## AuCu7Sn8 in P2/m, Bi substituting for Sn (site 3 of 3), 1 in 16
SOGGA results
density of states within about 0.4 eV of the Fermi energy: 0.343 states/eV per atom

## Pd3Ta(10-11) slab in P63/mmc, 13.2 Å thick layer
DFT (r2SCAN) results
surface energy per unit area: 2.1 J m⁻²

## SrTeO4 in Pbcn
DFT (LDA) results
remark: doubtful: it includes the strain energy of another functional's geometry
formation enthalpy: -2.2 eV per atom

## CoB2SnO6 in R-3, P_O, 1 in every 18 substituted
DFT-PBEsol results
net μ_spin per cell: 8 μ_B
largest local spin magnetic moment μ_spin: 2.580 μ_B

## Cd7Se2Te5 in R3m
WC results
theoretical max. energy gap near EF: 0.258 eV
theoretical energy gap between occupied and unoccupied states: 0.258 eV
experiment: Cd7Se2Te5 (alloy, F-43m): band gap = 1.39 eV (film, 295 K, band-edge)

## CrNb2 in I4/mmm, Nb_Cr[0], Cr-rich environment, 27 atoms per supercell
DFT-PBEsol results
ΔEf: 0.1 eV

## gamma-TiAl in P4/mmm, Rh substituting for Ti, 12.5% Rh
hybrid DFT (HSE06) results
density of states within about 0.4 eV of the Fermi energy: 0.571 states/eV per atom

## Ga5N2P2Sb in R3m, (11-20) surface, 7.3 Å film
DFT (r2SCAN) results
average nearest-neighbor distance ⟨dNN⟩: 2.109 Å
slab thickness between the outermost nuclei: 7.139 Å
closest atom–atom distance: 1.874 Å